Formula & Symmetry & System & experiment & Theory & Remark & Result \\
\hline
ordered Sn$_{0.5}$Ge$_{0.5}$Se$_{2}$ & C2/m & two-dimensional crystal, 1 layer thick & - & optB86b-vdW & - & ionisation energy 5.87 eV \\
Rb1 Sn3 & - & (0001) thin film, ca. 8 Å thick, outermost rubidium exchanged for lithium & - & DFT-PBE & - & WF 3.27 eV \\
C4 Ge2 Hf1 Si5 & Pmm2 & - & - & DFT-PBE & - & near-Fermi-level density of states (DOS, window half-width ≈ 0.4 eV) 0.183 states/eV per atom \\
As1 Li1 Se2 & C2/m & (110) face, 16.2 Å thick film & - & HSE06@PBE & doubtful: the cells may differ in a second way, such as a distortion that only some of them made, so their differences needn't come from the stated change & ionisation energy 5.29 eV \\
hexagonal diamond Si & P6$_{3}$/mmc & ε$_{biaxial}$ = -1.5%, strain plane (0001) & unstrained Si (4-layer polytype, P63/mmc): band gap = 1.2 eV (optical transmission) & WC & - & calculated largest eigenvalue gap in the neighborhood of the Fermi level 0.442 eV; calculated E$_{gap}$ (HOMO-LUMO) 0.442 eV \\
As1 In6 P4 Sb1 & C222 & - & - & DFT-r2SCAN & - & mean nearest-neighbour (NN) distance of antimony for a coordination number of 4 2.764 angstrom \\
Al4 B1 In1 N6 & Cm & - & - & DFT-PBE & doubtful & direction-averaged hole mass m$_{h}$ (harmonic mean) 0.935 m₀ \\
Cd3ZnO4 & C2/m & - & - & DFT-PBE & - & formation enthalpy -1.04 eV/atom \\
L12 PtAu$_{3}$ & - & - & - & DFT-PBE & - & density ρ 18.84 g cm⁻³; avg. NN distance r$_{NN}$ 2.904 angstrom; mean nearest-neighbour (NN) distance of platinum for a coordination number of 12 2.904 angstrom; mean nearest-neighbour (NN) distance of gold for a coordination number of 12 2.904 angstrom \\
AuTl2 & I4/mcm & (101) surface, 11.1 Å film & - & DFT-PBEsol & - & WF 3.81 eV \\
WMoS3Te & P3m1 & neutral Te vacancy, 24-atom cell, from the pure elements & - & DFT-r2SCAN & doubtful: it includes the strain energy of another functional's geometry & E$_{form}$ 1.30 eV \\
C1 N1 V2 & P4/mmm & B$_\text{C}$ defect, substitution level 1/8 & - & PET-MAD-S 1.6 (machine-learned potential) & - & substitutional energy 0.03 eV \\